Computed values

| crystal | space group | case | method | volume [Å³/atom] | experimental value |
|---|---|---|---|---|---|
| VWMoRu | F-43m, no. 216 | - | OFR2 | 14 | - |
| AlZn₂SbSO₅ | P1, no. 1 | - | r2SCAN | 12 | - |
| CdHg₃Se₂STe | Cm, no. 8 | - | HSE06 | 30 | - |
| TiMoNi | I4mm, no. 107 | - | r2SCAN | 14 | - |
| LiO | P-6m2 | - | PBEsol | 8 | LiO (P63/mmc): volume = 8.47 Å³/atom (diffraction) |
| Ni2PtCo | P4/mmm | - | EAM (force field) | 12 | - |
| MgSnN₂ | I-42d, no. 122 | - | PET-OMAD-S (machine-learned potential) | 14 | - |
| IrSb3 | Im-3 | -0.8% biaxial strain in the (111) plane | r2SCAN | 25 | unstrained IrSb3 (Im-3): volume = 24.73 Å³/atom (diffraction) |
| Hf₂H₄SeS₃ | Cm, no. 8 | - | rVV10 | 20 | - |
| SO₂ | P2₁2₁2₁, no. 19 | 8 GPa | LDA | 11 | SO2 (Aea2) at ambient pressure: volume = 18.45 Å³/atom (143 K, diffraction) |
| 2H-MoTe₂ | - | uniaxial strain ε = -1% along [0001] | r2SCAN+rVV10 | 26 | unstrained MoTe2 (P63/mmc): volume = 24.96 Å³/atom (diffraction) |
| Mo₃Co₃Al₂ | R32, no. 155 | 4 GPa | r2SCAN+rVV10 | 13 | - |
| hexagonal WC | P-6m2 | -1.5% biaxial strain in the (11-20) plane | PBEsol | 10 | unstrained WC (P-6m2): volume = 10.32 Å³/atom (diffraction) |
| Hg₄Se₃S | Amm2, no. 38 | 4 GPa | MACE-MPA-0 (machine-learned potential) | 29 | - |
| Mg₂TiZn₆ | P6/mmm, no. 191 | - | SevenNet-l3i5 (machine-learned potential) | 16 | - |
| Zr₄SnC₂Sb | P-6m2, no. 187 | - | MACE-MPA-0 (machine-learned potential) | 18 | - |